compound, symmetry, experiment, theory, calculated band gap [eV]
Ba3Ta4O12, P4/mmm, -, HSE06, 0.0
BaSrLa4O8, Pmc21, -, r2SCAN, 3.6
wurtzite-derived Mg2SbN3, Cmc21, -, evGW0, 3.3
BiAsO4, I41/amd, -, r2SCAN, 4.0
CaGaO(BO3), Ccc2, -, DD-r2SCANH with spin-orbit coupling, 8.0
Mg8Al15OsO32, R-3m, -, HSE06, 2.3
Li2Mn(CO3)2, Fdd2, -, HSE06, 5.4
hexagonal GaP, -, "GaP (wurtzite, P63mc): band gap 2.13 eV (nanostructure, 4 K)", DD-r2SCANH with spin-orbit coupling, 2.3
Cd4Te3Se, Pmm2, -, DD-RSH-CAM with spin-orbit coupling, 1.6
Be35RhO36, P3m1, -, HSE06, 3.6
Ca6SiO8, Fm-3m, -, HSE06, 4.3
KCuZrS3, Cmcm, "band gap 1.4 eV (powder, diffuse reflectance)", HSE06, 1.5
Cd2ZnSe3, Imm2, "Cd2ZnSe3 (alloy, P63mc): band gap 1.99 eV (295 K, photoluminescence)", an optimally tuned hybrid with spin-orbit coupling, 2.1
AlSiSe3, P-31m, -, HSE06, 2.5
Ca47CrSn16O16, I4/mmm, -, r2SCAN, 0.0
GaAl3O6, R-3, "GaAl3O6 (alloy, R-3c): band gap 7.88 eV (film, XPS energy-loss onset)", HSE06, 6.9
In3O4, Fd-3m, -, r2SCAN, 0.0
HgZn3Te4, P-43m, -, HSE06, 1.6
KSCN, Pnma, -, r2SCAN, 4.7
YAlGeO5, Pbam, -, HSE06, 6.1
Sn2NbAsP6O24, R3, -, G0W0 with spin-orbit coupling, 6.1
Pb2Bi2Te5, P-3m1, -, vdW-DF3-opt2, 0.0
TlLaHfO4, P4/nmm, -, HSE06, 3.0
Zn4OS3, P-43m, -, HSE06, 2.3